DFT results

formula	space group	system	method	remark	result	experiment
HfWO5	Pm	-	DFT-PBE	-	lattice constant a 3.915 Å; lattice constant b 3.825 Å; lattice constant c 6.659 Å; density 7.470 g/cm³; mean distance to the nearest neighbour 1.905 Å; β of the conventional cell 99.53 °	-
hexagonal NbWS₂Se₂	P-6m2, no. 187	+3% biaxial strain parallel to (0001)	DFT-r2SCAN	-	density of states within about 0.2 eV of the Fermi level 0.434 states/eV per atom	-
tetragonal SrCa₂F₆ (strontium calcium fluoride)	I4/mmm, no. 139	+1% biaxial strain parallel to (001)	PET-MAD-S 1.6 (machine-learned potential)	-	energy relative to the unstrained cell 1.483 meV/atom; mean in-plane stress, positive in tension 1.637 GPa	-
siderite (FeCO3)	R-3c	-1.6% biaxial strain in the (0001) plane	LAK	-	net magnetic moment 0.80 μB/atom	-
rhombohedral CrTiCN	R3m, no. 160	+2% biaxial strain parallel to (0001)	DFT-PBEsol	not the ground state	strain normal to the (0001) plane -1.323 %	-
orthorhombic SnAsGe₂	Pmm2, no. 25	at p = 4 GPa	DFT (LDA)	doubtful	density of states within about 0.2 eV of the Fermi level 0.362 states/eV per atom	-
hexagonal W₃MoTe₈ (tungsten molybdenum telluride)	P-6m2, no. 187	-	rev-vdW-DF2	doubtful	hole mass (harmonic mean over directions) 0.520 m_e	-
cubic Ru₃Si (ruthenium silicide)	Fm-3m, no. 225	-	DFT-PBEsol	-	density of states within about 0.2 eV of the Fermi level 1.337 states/eV per atom; mean Fermi velocity 2.366 10⁵ m/s; spin polarisation near the Fermi level 7.99 %; largest spin moment on one atom 0.951 μB	-
orthorhombic Ni₅Au₇AgIn₃ intermetallic	Amm2, no. 38	-	MACE-MPA-0 (machine-learned potential)	without LO-TO splitting	highest zone-center phonon frequency 195 cm-1	-
trigonal Lu₃C₂I	P-3m1, no. 164	-	DFT-PBE	without LO-TO splitting	highest zone-center phonon frequency 521 cm-1	-
orthorhombic Si₂CGe	Pmn2₁, no. 31	-0.75% biaxial strain parallel to (001)	GFN1-xTB (tight binding)	doubtful: it relaxed to a cell whose proportions differ from the given one's by over 8%	volume 16.1 Å³/atom	-
MnFe2CoGe2	P3m1	-	DFT-PBEsol	-	density 9.075 g/cm³; mean distance to the nearest neighbour 2.410 Å; lattice constant a 3.983 Å; lattice constant c 4.938 Å; mean distance from the Co site to its 11 nearest neighbours 2.531 Å	-
dhcp aluminum	P6₃/mmc, no. 194	at p = 6 GPa	DFT (LDA)	without LO-TO splitting	highest zone-center phonon frequency 369 cm-1	-
monoclinic SnGeSi₂O₈	C2, no. 5	uniaxial [100] strain of -2%	DFT-PBE	-	volume 16.0 Å³/atom	-
monoclinic InGa₃Se₄ (indium gallium selenide)	Cm, no. 8	+0.8% biaxial strain parallel to (100)	HSE06@PBE	-	theoretical band gap 1.21 eV	-
hexagonal LiPbGe (lithium lead germanide)	P6₃/mmc, no. 194	-	DFT-PBEsol	-	volume 22.0 Å³/atom	-
rhombohedral KVTe₂ (potassium vanadium telluride)	R3m, no. 160	-	SevenNet-0 (machine-learned potential)	-	shear modulus (Hill average) 13.86 GPa; Young's modulus (Hill average) 36.64 GPa; elastic constant C11 57.10 GPa; elastic constant C12 26.41 GPa; elastic constant C13 23.54 GPa; elastic constant C33 49.04 GPa	-
trigonal AlBNAs	P3m1, no. 156	-	optB88-vdW	doubtful: it includes the strain energy of another functional's geometry	formation energy -0.35 eV/atom	-
trigonal GaAl₂As₃ (gallium aluminum arsenide)	P3m1, no. 156	+1.5% biaxial strain parallel to (0001)	revPBE+D3(BJ)	-	theoretical band gap 1.01 eV	-
Mg4S2SeTe	P3m1	-	DFT (LDA)	doubtful; without LO-TO splitting	highest zone-center phonon frequency 388 cm-1	-
MoWS4	-	sheet	DFT-HSE06	-	electron affinity 3.83 eV	-
B11 TiAg	P4/nmm	-	DFT-PBEsol	-	volume 16.6 Å³/atom	TiAg (P4/mmm): volume 17.17 Å³/atom (diffraction)
tetragonal Ba₂RuNbO₆ (barium ruthenium niobium oxide)	P4/mmm, no. 123	-	MACE-MPA-0 (machine-learned potential)	-	shear modulus (Hill average) 70.69 GPa; Young's modulus (Hill average) 184.1 GPa; elastic constant C11 256.0 GPa; elastic constant C12 105.0 GPa; elastic constant C13 113.8 GPa; elastic constant C33 220.7 GPa	-
hexagonal boron nitride (BN)	P-6m2, no. 187	-	DFT (LDA)	-	shear modulus (Hill average) 97.90 GPa; Young's modulus (Hill average) 239.2 GPa; elastic constant C11 924.6 GPa; elastic constant C12 223.4 GPa; elastic constant C13 0.43 GPa	BN (cubic, F-43m): shear modulus 409 GPa; BN (phase not stated): Young's modulus 82.7 GPa (ceramic, 294 K, 0 to 5% porosity)